Crystal	Space group	Case	experiment	Functional	Remark	Result
Mn	Fm-3m	-	Mn (I-43m): volume 12.21 Å³/atom (298 K, diffraction)	r2SCAN+rVV10	doubtful	volume 10.4 Å³ per atom
Co	No. 225	+0.75% axial strain in the [111] direction	unstrained Co (Fm-3m): volume 11.17 Å³/atom (diffraction)	MEAM (force field)	-	volume 11.1 Å³ per atom
B₅AlN₆	No. 146	+1% axial strain in the [0001] direction	-	PET-MAD-S 1.6 (machine-learned potential)	-	volume 6.6 Å³ per atom
GaAl2N3	Cmc21	-2.4% biaxial strain in the (001) plane	-	r²SCAN	-	mean electronic relative permittivity 4.515
CTi₃O₈	No. 156	-	-	PBE	-	hole mass (harmonic mean over directions) 1.770 m_e
TaAlCaSrO₆	No. 216	-	-	PBEsol	-	volume 11.5 Å³ per atom
Zn₄Se₃Te	No. 156	-	-	LDA	-	volume 23.2 Å³ per atom
wurtzite GaAs	-	-	GaAs (F-43m): shear modulus 47 GPa (polycrystal, 298 K); GaAs (zincblende, F-43m): Young's modulus 120.4 GPa (isotropic polycrystal average)	r²SCAN	-	shear modulus (Hill average) 46.57 GPa; Young's modulus (Hill average) 115.2 GPa; elastic constant C11 140.2 GPa; elastic constant C12 46.06 GPa; elastic constant C13 27.09 GPa